Calculated properties

At the PBE level, a sheet of CaSn3O4 (+3% biaxial strain in its plane) (remark: doubtful) shows an ionization energy of 4.94 eV.

At the LDA level, ReSSe [R3m] shows a heat of formation of -0.30 eV atom⁻¹.

According to LDA, As4S3Se3 [Cm] (-1.5% biaxial strain in the (100) plane) has a calculated smallest direct gap of 0.747 eV.

According to WC, low-temperature monoclinic BaBiO3 [P21/c] (remark: doubtful: it includes the strain energy of another functional's geometry) has a heat of formation of -1.88 eV atom⁻¹.

At the MS2 level, LaScO3 [R-3c] shows a CBM effective mass of 1.16 m₀.

At the PET-OMat-S (machine-learned potential) level, PdBi [P63/mmc] shows a cell volume per atom of 23.3 Å³/atom. Experiment gives it a volume of 22.04 Å³/atom (diffraction).

According to PBEsol, AlTaO4 [P21] has a heat of formation of -2.95 eV atom⁻¹.

At the PBE level, Fe3Co2Ni7 [Pmmm] (-3% biaxial strain in the (001) plane, other dimensions held) shows an average nearest-neighbor distance ⟨dNN⟩ of 2.434 Å, a minimum first-shell distance around Fe of 2.427 Å and a first-shell Fe bond distance (max.) of 2.486 Å.